Simulation summary

Calculations on hexagonal ZnMoN₂ (space group P6₃/mmc, #194) with PET-MAD-S 1.6 (machine-learned potential) yield a polycrystalline shear modulus in the Voigt-Reuss-Hill approximation of 129.6 GPa, a Hill-averaged Young's modulus of 336.7 GPa, a single-crystal elastic constant C11 of 554.8 GPa, a single-crystal elastic constant C12 of 177.8 GPa, a single-crystal elastic constant C13 of 140.4 GPa and a single-crystal elastic constant C33 of 495.5 GPa.

With DD-RSH-CAM, we obtain for trigonal HgZn₃Se₃Te (space group P3m1, #156) a computed band gap of 1.39 eV.

With LAK, we obtain for NbMo2SiC4 (space group P3m1) a DOS near E_F (about ±0.2 eV) of 0.123 states/eV per atom.

With DFT-r2SCAN, we obtain for monoclinic BaAg₂SiSTe₃ (space group Cm, #8) a mean atomic volume of 30.4 Å3/atom.

With BEEF-vdW, we obtain for monoclinic Al₃SbTe₂ (space group C2/m, #12) a DOS near E_F (about ±0.4 eV) of 0.298 states/eV per atom.

Calculations on rhombohedral WTi₂ZrC₄ (space group R3m, #160) with DFT-HSE06 yield a DOS near E_F (about ±0.2 eV) of 0.170 states/eV per atom.

With DFT-r2SCAN, we obtain for cubic Pb₆SiO₈ (space group F4̄3m, #216) (remark: without LO-TO splitting) an ω_max(Γ) of 828 cm-1.

With DFT-HSE06, we obtain for In4Al2AsSb5 (space group P3m1) a computed band gap of 0.30 eV.

Calculations on CdAl2S4 (space group P-42m) with DFT-PBEsol (remark: without LO-TO splitting) yield an ω_max(Γ) of 470 cm-1. As measured, CdAl2S4 (I-4) has a highest zone-centre phonon of 449 cm⁻¹ (single crystal, Raman scattering).

With PET-MAD-S 1.6 (machine-learned potential), we obtain for tetragonal Ge₅Si (space group I4̄m2, #119) (+0.8% biaxial strain in the (001) plane) a strain energy per atom of 0.975 meV atom⁻¹ and an average in-plane stress (tensile positive) of 0.862 GPa.

Calculations on TiPdSi (space group P-6m2) with DFT-HSE06 yield a θ_D^el of 451.4 K.

With DFT-HSE06, we obtain for NbMo2Pt (space group Ama2) a computed band gap of 0.00 eV.

With DFT-HSE06, we obtain for tetragonal indium monobismuthide (InBi) (space group P4/nmm, #129) a DOS near E_F (about ±0.2 eV) of 0.213 states/eV per atom and an average band velocity magnitude at E_F of 7.225 10⁵ m/s.

Calculations on rhombohedral BaRhAu₂ (space group R3̄m, #166) with HSE03+SOC yield a mean atomic volume of 25.3 Å3/atom.

With AM05, we obtain for hexagonal Nb₄SiC₂P (space group P6̄m2, #187) a mean atomic volume of 13.6 Å3/atom.

With DFT-HSE06, we obtain for tetragonal Fr₄Na₄Te₃Se (space group I4mm, #107) (+1% uniaxial strain along [110]) an a-axis length of 7.522 angstrom, a unit cell dimension c of 17.14 angstrom, a D_calc of 4.951 g cm⁻³, a mean distance to the closest neighbouring atom of 3.350 angstrom, a distance from tellurium to the closest atom in its first coordination shell of 3.156 angstrom and a distance from Te to its farthest first-shell neighbor of 3.206 angstrom.

Calculations on CsMgBr3 (space group P63/mmc) with DFT-HSE06 yield a computed E_g^dir of 5.329 eV.

Calculations on rhombohedral Al₆GaSb₃As₄ (space group R3m, #160) with GAM yield a mean atomic volume of 27.0 Å3/atom.

Calculations on triclinic Cd₂SnPbGe₂P₂As₂ (space group P1, #1) with SCAN yield a computed band gap of 0.00 eV.

With DFT (LDA), we obtain for MgZr3C (space group Pm-3m) (remark: without LO-TO splitting) an ω_max(Γ) of 594 cm-1.

With vdW-DF3-opt2, we obtain for wurtzite zinc monosulfide (+4.5% shear strain between [1-100] and [0001]) (remark: without LO-TO splitting) an ω_max(Γ) of 332 cm-1. Measurements on unstrained ZnS (F-43m) find a highest zone-centre phonon of 278 cm⁻¹ (at 16 K, by Raman scattering).

Calculations on tetragonal CoFeSb (space group P4/nmm, #129) with DFT-r2SCAN yield a mean distance to the closest neighbouring atom of 2.560 angstrom.

With PET-OMAD-S (machine-learned potential), we obtain for hexagonal LuPtP (space group P6̄m2, #187) a lowest ω_opt(Γ) (< 0 if imaginary) of 91.88 cm-1.

Calculations on monoclinic ScInAl₂N₄ (space group P2/m, #10) (-1% biaxial strain in the (001) plane) with M06 yield a computed E_g^dir of 3.932 eV.

Calculations on trigonal Ba₃ZrSn₂O₉ (space group P3̄m1, #164) with DFT-PBEsol (remark: doubtful: two programs disagree under PBEsol) yield a directionally averaged lattice thermal conductivity κ_L at 300 K of 4.746 W/m·K, a κ_L perpendicular to c at 300 K of 4.842 W/m·K, a c-axis lattice thermal conductivity at 300 K of 4.552 W/m·K and a κ_l,avg (300 K, no isotope scattering) of 4.771 W/m·K.

With DFT-r2SCAN, we obtain for monoclinic La₆As₃P (space group Cm, #8) (+0.5% uniaxial strain along [100]) a distance from P to its farthest first-shell neighbor of 3.049 angstrom.

Calculations on θ-manganese mononitride (+0.8% biaxial strain in the (001) plane) with rev-vdW-DF2+SOC yield a DOS near E_F (about ±0.4 eV) of 0.477 states/eV per atom, a maximum site-projected spin moment of 3.140 μB and a magnitude of the largest atomic orbital magnetic moment of 0.003 μB. In experiments on unstrained MnN (theta-MnN, tetragonally distorted NaCl type, I4/mmm), the ordered moment is 3.3 μB (for Mn, 300 K, neutron powder diffraction).

With DFT-PBEsol, we obtain for Cs2YbCl4 (space group I4/mmm) (+1.5% biaxial strain in the (001) plane) (remark: doubtful) an a-axis length of 5.346 angstrom, a distance from chlorine to the closest atom in its first coordination shell of 2.655 angstrom and a distance from Cl to its farthest first-shell neighbor of 2.673 angstrom.

Calculations on rhombohedral Ga₂B₂N₃Sb (space group R3m, #160) with DFT-r2SCAN (remark: without LO-TO splitting) yield an ω_max(Γ) of 1088 cm-1.

With DFT-r2SCAN, we obtain for chalcopyrite GaAlAs2 (space group I-42d) (remark: without LO-TO splitting) an ω_max(Γ) of 365 cm-1.

With DFT-PBEsol, we obtain for orthorhombic FrK₄Br₅ (space group Immm, #71) (+3.6% uniaxial strain along [010]) a strain energy per atom of 4.036 meV atom⁻¹ and a tension-positive uniaxial stress of 0.867 GPa.

With DFT-r2SCAN, we obtain for Mg2ZnSSe2 (space group Imm2) an a-axis length of 4.051 angstrom, a cell parameter along the b axis of 12.29 angstrom, a unit cell dimension c of 5.751 angstrom, a D_calc of 3.527 g cm⁻³, a mean distance to the closest neighbouring atom of 2.434 angstrom and an avg. distance from Mg to its 4 NNs of 2.531 angstrom.